LaSF [Pnma, No. 62]; HSE06; calculated band gap: 4.07 eV; vs experimental value: LaSF (P4/nmm): band gap 2.71 eV (powder, diffuse reflectance)
CsCuCdCl6 [P312]; r2SCAN+rVV10; me* (∥ ab): 16 mₑ